According to hybrid DFT (HSE06), GaCoFeHf (No. 216) has a volume of 13 Å³ per atom.

At the AM05 level, NbSi$_{2}$ (No. 63) shows a volume of 15 Å³ per atom. When NbSi2 (P6222) is measured, the volume is 14.60 Å³/atom (diffraction).

According to r²SCAN+D3(BJ)-ATM, RhLiAgNaH$_{6}$ (No. 156) has a volume of 11 Å³ per atom.

At the hybrid DFT (HSE06) level, GeS$_{2}$ (No. 122) (+1.5% biaxial strain in the (001) plane) shows a volume of 25 Å³ per atom. Experimentally, unstrained GeS2 (I-42d) has a volume of 22.88 Å³/atom (diffraction).

According to DFT (PBEsol), In5NP4 (R3m) (-1.5% uniaxial strain along [0001]) has a volume of 23 Å³ per atom.

According to PET-MAD-S 1.6 (machine-learned potential), T2-Al$_{2}$MgC$_{2}$ (No. 164) has a volume of 11 Å³ per atom. In experiments on Al2MgC2 (P-3m1), the volume is 11.49 Å³/atom (298 K, diffraction).

According to DFT (PBEsol), ZnPdIrCa$_{2}$ (No. 8) has a volume of 20 Å³ per atom.

At the DFT-LDA level, ordered W$_{0.75}$Mo$_{0.25}$S$_{0.75}$Se$_{1.25}$ (No. 156) (at 3 GPa) shows a volume of 18 Å³ per atom.

According to r²SCAN+SOC, ordered Rb$_{0.5}$Na$_{0.5}$InSi (No. 99) has a volume of 29 Å³ per atom.

At the BEEF-vdW level, SnPb$_{2}$Se$_{2}$Te (No. 156) shows a volume of 32 Å³ per atom.

According to PET-OMAD-S (machine-learned potential), ordered Ga$_{0.2}$Al$_{0.8}$N (No. 44) (+1% uniaxial strain along [100]) has a volume of 11 Å³ per atom.

According to DFT (r2SCAN), ordered Sr$_{2}$TeBr$_{0.5}$Cl$_{1.5}$ (No. 8) has a volume of 33 Å³ per atom.

At the PET-OMat-S+D3(BJ) (machine-learned potential) level, ordered Sc$_{0.2}$In$_{0.8}$N (No. 119) shows a volume of 15 Å³ per atom.

At the DFT (PBEsol) level, CuPt (No. 59) shows a volume of 13 Å³ per atom.

At the PET-OMat-S+D3(BJ) (machine-learned potential) level, VNO$_{2}$F$_{6}$ (No. 65) (at 2 GPa) shows a volume of 12 Å³ per atom.

At the r²SCAN-L level, ordered Cs$_{0.75}$Na$_{0.25}$Au (No. 221) shows a volume of 45 Å³ per atom.

According to GFN1-xTB (tight binding), ordered Ge$_{0.5}$Si$_{0.5}$C (No. 115) (+1.2% biaxial strain in the (001) plane) has a volume of 12 Å³ per atom.

At the DFT (r2SCAN) level, SrRa$_{2}$S$_{3}$ (No. 71) shows a volume of 33 Å³ per atom.

At the PET-OMAD-S (machine-learned potential) level, ordered Sn$_{0.1}$Si$_{0.5}$Ge$_{0.4}$ (No. 44) shows a volume of 22 Å³ per atom.

According to AM05, Cd$_{5}$MgTe$_{6}$ (No. 146) has a volume of 35 Å³ per atom.

At the hybrid DFT (HSE06) level, CuRuHfMg (No. 216) shows a volume of 16 Å³ per atom.

At the hybrid DFT (HSE06) level, TaZr$_{2}$N$_{3}$ (No. 71) shows a volume of 11 Å³ per atom.

According to MACE-MPA-0 (machine-learned potential), L12 CuAu$_{3}$ has a volume of 17 Å³ per atom. In experiments on CuAu3 (Pm-3m), the volume is 15.76 Å³/atom (diffraction).

According to SG4, luzonite-type InGa3P4 (P-43m) has a volume of 21 Å³ per atom.